DFT results

crystal, symmetry, case, method, remark, result, expt.
AlInN2, Pna2_1, Cu_{In} center, "r2SCAN, against HSE06's band edges", -, "defect's donor level, below the conduction-band bottom 1.99 eV; defect's acceptor level, above the valence-band top 1.63 eV; defect's deepest level, from the nearer band edge 1.15 eV", -
ErInO3, P63cm, -, r2SCAN+rVV10, 4f moments left out, net moment 0.0 μB/atom, -
Hf2ZrC2, C2/m, (10-1) surface, DFT-r2SCAN, "on (10−1), with the saddle 0.39 eV below the gas", barrier to splitting gaseous NH3 in r2SCAN 0.00 eV, -
antifluorite K2O, Fm-3m, (110) surface, DFT-r2SCAN, -, surface energy 0.3 J/m2, -
Zr16ScLu15O56, C2, -, DFT-HSE06, -, calculated band gap with spin-orbit coupling 5.82 eV, -
GaNiHf4(102), P4/mcc, -, DFT-r2SCAN, -, surface energy 2.1 J/m2, -
1T-Nb2CS2(0001), P-3m1, -, r2SCAN+rVV10, -, work function 5.8 eV, -
C15 Pd2Ca(111), Fd-3m, -, DFT-r2SCAN, -, surface energy 1.2 J/m2, -
Cu4Si, I4/m, -, r2SCAN with the RPA's correction, -, mean energy of a set of vacancies with the RPA's correction 0.73 eV, -
WAg2Se4, I-42m, -, r2SCAN+rVV10, -, energy of formation -0.2 eV/atom, -
PbSb2O6-type CaSb2O6, P-31m, -, r2SCAN+rVV10, -, calculated band gap 3.6 eV, band gap = 3.6 eV (layered structure)
Al3Ti2C4, P6_3/mmc, -, DFT-r2SCAN, -, volume 11 Å³/atom, -
MAX-phase GaTa2C, -, -, DFT-PBEsol, -, density 13.17 g/cm³; energy above competing phases -22 meV/atom; states at Fermi level 0.39 per eV per atom, density = 13.05 g/cm³ (theoretical density from lattice parameters)
Ga8CuSc2, P4/mmm, S_{i} center, DFT-r2SCAN, with one Ga atom pushed out of its site, volume that one added S atom takes up 26.4 Å³, -
AuCsGeSe3, C2/m, -, HSEsol, -, calculated band gap 1.9 eV, -
ReMn2B, Cmcm, -, DFT-r2SCAN, -, volume 11 Å³/atom, -
Nb2Bi2BaO9, Cmc2_1, -, DFT-r2SCAN, -, density 7.31 g/cm³; energy above competing phases 0 meV/atom; cohesive energy 5.67 eV/atom, -
MnLaSb3, Pbcm, -, r2SCAN+rVV10, -, density 7.14 g/cm³; energy above competing phases 11 meV/atom; cohesive energy 3.93 eV/atom; states at Fermi level 0.33 per eV per atom, -
Cu4Al3, Pm, -, DFT-r2SCAN, -, shear modulus 72 GPa; Young's modulus 182 GPa, -
tetragonal VPbO3, -, -, r2SCAN+U, -, volume 14 Å³/atom, "volume = 13.53 Å³/atom (300 K, diffraction)"
Nb4Ti3Ba8O24, P-3m1, carriers: electrons, DFT-HSE06, or more, "electron mass in HSE06, in the heaviest direction 50 mₑ", -
L12 SnPd3, -, -, DFT (LDA), -, bulk modulus 197 GPa, -
B4C, Cm, vanadium atom occupying a B lattice site, "the study of a defect (r2SCAN, against HSE06's band edges)", -, "defect's formation energy in mid-gap, under the growth that favours it 4.10 eV", -
Ca3SrO4, I4/mmm, -, DFT-HSE06, -, volume 15 Å³/atom, -
TaGaO4, Pnc2, Mo_{Ga} center, "the study of a defect (r2SCAN, against HSE06's band edges)", -, "defect's formation energy in mid-gap, under the growth that favours it -0.41 eV", -
Pt6MnTa, P4/mmm, -, DFT-r2SCAN, -, density 19.03 g/cm³; energy above competing phases 12 meV/atom; cohesive energy 6.34 eV/atom; states at Fermi level 0.46 per eV per atom, -
In2O3, Pnma, -, r2SCAN+rVV10, -, volume 12 Å³/atom, In2O3 (R-3c): volume = 12.61 Å³/atom (diffraction)
Hf8RuTe6, Pmmn, -, DFT-HSE06, -, calculated band gap 0.0 eV, -
Pt2CoCr, P4/mmm, -, DFT-r2SCAN, -, bulk modulus 197 GPa, -
Pd2CeSi2(101), I4/mmm, -, DFT-r2SCAN, -, surface energy 1.5 J/m2, -
BaIr2Sn2, P4/nmm, -, r2SCAN+rVV10, -, energy of formation -0.5 eV/atom, -
GaPtNi2, P4/mmm, -, DFT-r2SCAN, -, density 12.70 g/cm³; energy above competing phases -16 meV/atom; cohesive energy 4.85 eV/atom; states at Fermi level 0.46 per eV per atom, -